{"formula": "Ta2NbCN2", "sg": "P-6m2", "xc": "GGA-PBE", "electronic density of states near the Fermi level (within about 0.2 eV) [states/eV per atom]": 0.395}
{"formula": "Rb2PbCuBr6", "sg": "Fm-3m", "xc": "PET-OMat-S (machine-learned potential)", "remark": "without LO-TO splitting", "maximum zone-center phonon frequency (no LO-TO splitting) [cm-1]": 160}
{"formula": "Mg4Bi2BrCl", "sg": "P2/m", "xc": "GGA-PBE", "remark": "doubtful: the cells may differ in a second way, such as a distortion that only some of them made, so their differences needn't come from the stated change", "bulk elastic modulus [GPa]": 32}
{"formula": "ScHfC2", "sg": "R-3m", "xc": "GGA-PBEsol", "formation energy from the elements [eV per atom]": -0.65}
{"formula": "monoclinic Li2ZrO3", "sg": "C2/c", "xc": "mBJ", "average electron effective mass [m_0]": 1.00}
{"formula": "δ-TiCu", "xc": "GGA-PBEsol", "atomic volume [Å^3/atom]": 13.6, "measured": "volume 14.08 Å³/atom (diffraction)"}
{"formula": "AuAgCu2", "sg": "P4/mmm", "xc": "PET-OMAD-S (machine-learned potential)", "bulk elastic modulus [GPa]": 143}
{"formula": "rock-salt VC", "sg": "Fm-3m", "xc": "GGA-PBEsol", "bulk elastic modulus [GPa]": 327}
{"formula": "Sn2Mo2SSe7", "sg": "P3m1", "case": "-0.8% equibiaxial strain in (11-20)", "xc": "DFT-LDA", "electronic density of states near the Fermi level (within about 0.4 eV) [states/eV per atom]": 0.387}
{"formula": "cubic Sc2O3", "sg": "Ia-3", "case": "applied [001]–[110] shear of +1.12%", "xc": "GGA-PBE", "remark": "doubtful", "hole effective mass (harmonic mean over directions) [m_0]": 1.679}
{"formula": "Fe4Co3Pd", "sg": "Im-3m", "case": "+3% [111] uniaxial strain", "xc": "GGA-PBEsol", "total magnetic moment per atom [μB/atom]": 2.05}
{"formula": "ZrTa2", "sg": "I4/mmm", "case": "-3% [001] uniaxial strain", "xc": "GGA-PBEsol", "remark": "without LO-TO splitting", "maximum zone-center phonon frequency (no LO-TO splitting) [cm-1]": 187}